First-principles data

HSE06 run on WMoO6, sheet, +1% uniaxial strain along a shortest lattice vector (remark: doubtful) finished: E_vac − E_VBM = 9.2 eV
PBE run on NbWO5 [Amm2] finished: D_calc = 6.137 g/cm³, average nearest-neighbour interatomic distance = 1.928 Å, length of lattice vector a = 3.853 Å, cell parameter along the b axis = 3.830 Å, c lattice constant = 13.08 Å, mean distance between the niobium site and the 5 closest atoms = 1.957 Å
PET-MAD-S 1.6 (machine-learned potential) run on Ru4GeSn3 [R3] finished: B_0 = 140 GPa
PBEsol run on CsLaTiNbO6 [F-43m] finished: D_calc = 6.566 g/cm³, average nearest-neighbour interatomic distance = 2.163 Å, length of lattice vector a = 8.013 Å, mean distance between the cesium site and the 12 closest atoms = 2.833 Å
WC run on Na2YAuCl6 [Fm-3m] finished: electron effective mass m* = 0.38 m₀
PBE run on MgSnN2 [I-42d] finished: calculated bandgap = 1.0 eV [experiment: MgSnN2 (alloy, Fm-3m): band gap 2.3 eV]
HSE03 run on SnSe, sheet finished: calculated bandgap = 1.0 eV
PBE run on Al3AsSb2 [P3m1] finished: harmonic average of the effective mass of holes over crystal directions = 0.167 m₀, G_H = 31.23 GPa, E_VRH = 78.44 GPa, elastic stiffness coefficient c11 = 99.37 GPa, elastic stiffness coefficient c12 = 32.00 GPa
PBE run on sodalite-type Cd4Al6O12S, uniaxial strain ε = -2% along [111] (remark: doubtful) finished: harmonic average of the effective mass of holes over crystal directions = 5.715 m₀
PBE+D3(BJ) run on PtS2 [P-3m1] finished: volume = 17 A^3/atom [experiment: volume 18.26 Å³/atom (diffraction)]
HSE06@PBE run on α-CsSnI3, uniaxial strain ε = -1.2% along [111] finished: calculated bandgap = 0.8 eV
PBE run on PbSnSbCl [Amm2] finished: calculated bandgap = 0.0 eV
PBEsol run on GeSi2O6 [C222], (100) in-plane biaxial strain of +1% finished: volume = 15 A^3/atom
PBE run on In3Ga3Al2As8 [P3m1], -2.4% biaxial strain in the (0001) plane finished: length of lattice vector a = 4.069 Å, c lattice constant = 27.83 Å, D_calc = 5.023 g/cm³, average nearest-neighbour interatomic distance = 2.513 Å, shortest center-to-vertex distance in the Ga coordination polyhedron = 2.494 Å, maximum distance from Ga to its first-shell neighbors = 2.510 Å
PBEsol run on FePd2Pt [Pmmm], fixed FeCo2Pt cell finished: total magnetic moment per atom = 0.8 μB/atom
PBEsol run on Fe2AsBr [R-3m], fixed Fe2PBr cell finished: total magnetic moment per atom = 0.5 μB/atom
PBE run on Ga5AlN6 [Cm], -1.2% uniaxial strain along [010] finished: calculated smallest valence-to-conduction band gap at the same k-point = 2.027 eV
LDA run on WZr2SnTe8 [Pm], under 4 GPa pressure finished: electronic density of states near the Fermi level (within about 0.4 eV) = 0.490 states/eV per atom
PBE run on TiCoCu2 [P4mm], (001) in-plane biaxial strain of +1% finished: volume = 13 A^3/atom
PBE run on CaGaGeH [P3m1], (0001) biaxial strain, ε_∥ = +2%, ε_⊥ = 0 (remark: without LO-TO splitting) finished: highest optical phonon frequency at Γ = 1142 cm⁻¹
PBEsol run on hexagonal La2O3 [P-3m1], -3% biaxial strain in the (0001) plane, other dimensions held finished: electron effective mass m* = 1.18 m₀
PBEsol run on Mg2Cd4SeTe5 [Pmm2] finished: volume = 33 A^3/atom
rev-vdW-DF2 run on NiBr2 [P-3m1] (remark: without LO-TO splitting) finished: highest optical phonon frequency at Γ = 201 cm⁻¹
PBEsol run on BaLa2HfO6 [P4/mmm] (remark: without LO-TO splitting) finished: highest optical phonon frequency at Γ = 613 cm⁻¹